{"formula": "Sr2(OH)2ICl", "sg": "P3m1", "xc": "r2SCAN shifted to the HSE06 gap", "onset of direct absorption at 1 per μm [eV]": 5.67, "calculated onset above band gap [eV]": 1.30, "onset of direct absorption at 10 per μm [eV]": 5.94, "direct absorption at 589 nm [per μm]": 0.00, "efficiency of an ideal solar cell 0.5 μm thick by direct absorption [%]": 0.0}
{"formula": "La3Pt", "sg": "Pnma", "xc": "DFT-r2SCAN", "interband ε2 (3 eV)": 6.6, "interband ε2 (5 eV)": 6.0}
{"formula": "GaGeTe3", "sg": "Cmc21", "xc": "r2SCAN+rVV10", "mean Bader charge (Ga) [e]": 0.66, "mean Bader charge (Ge) [e]": 0.47, "mean Bader charge (Te) [e]": -0.38}
{"formula": "Ti2MoRu", "sg": "P4/mmm", "xc": "DFT-r2SCAN", "field gradient Vzz (Ti) [×10²¹ V/m²]": 0.16, "field gradient's asymmetry (Ti)": 0.00, "quadrupole coupling size (Ti) [MHz]": 0.966, "highest NQR line (Ti) [MHz]": 0.207, "field gradient Vzz (Mo) [×10²¹ V/m²]": 2.36, "field gradient's asymmetry (Mo)": 0.00}
{"formula": "TlCuCdS2", "sg": "P2/c", "xc": "r2SCAN+rVV10", "volume [Å³ per atom]": 24}
{"formula": "NZP-type CdZr4(PO4)6", "xc": "r2SCAN + SOC", "valence spin splitting [meV]": 0.00, "valence spin splitting coefficient α [eV Å]": 0.00, "conduction spin splitting [meV]": 0.00, "conduction spin splitting coefficient α [eV Å]": 0.00}
{"formula": "HoIrF7", "sg": "No. 4", "xc": "DFT-r2SCAN", "electron effective mass [electron masses]": 37.00}
{"formula": "Y5IrZn4", "sg": "P4/mmm", "xc": "DFT-r2SCAN", "states at the Fermi level [per eV per atom]": 0.73}
{"formula": "KBa2WO6", "sg": "P21/c", "xc": "DFT-r2SCAN", "formation energy [eV per atom]": -2.5}
{"formula": "Li3TaO4", "sg": "P2/c", "expt.": "Li3TaO4 (alloy, Fm-3m): band gap 4.65 eV", "xc": "GW (G0W0@r2SCAN)", "calculated band gap [eV]": 7.1}
{"formula": "Na2PdH4", "sg": "No. 139", "xc": "DFT-r2SCAN", "electron mass (in the ab plane) [m_e]": 0.39, "electron mass (along c) [m_e]": 0.64}
{"formula": "RbNp(PO4)2", "sg": "No. 147", "xc": "DFT-r2SCAN", "nearest neighbours (P–O) [Å]": 1.48, "nearest neighbours (Np–O) [Å]": 2.14, "nearest neighbours (Rb–O) [Å]": 3.11}
{"formula": "La6InSb", "sg": "P4/mmm", "xc": "DFT-r2SCAN", "resistivity times mean free path along worst axis [×10⁻¹⁶ Ω m²]": 18.3, "spin polarisation of current [%]": 10}
{"formula": "β-uranyl sulfate", "sg": "No. 14", "xc": "DFT-r2SCAN", "mean Bader charge (U) [e]": 3.16, "mean Bader charge (S) [e]": 4.14, "mean Bader charge (O) [e]": -1.22}
{"formula": "CsVF6", "sg": "R-3m", "xc": "DFT-r2SCAN", "mean Bader charge (Cs) [e]": 0.97, "mean Bader charge (V) [e]": 2.63, "mean Bader charge (F) [e]": -0.60}
{"formula": "CaIrAsO6", "sg": "P-31c", "xc": "DFT-r2SCAN", "calculated least direct gap [eV]": 0.27, "calculated band gap with spin-orbit coupling [eV]": 0.00}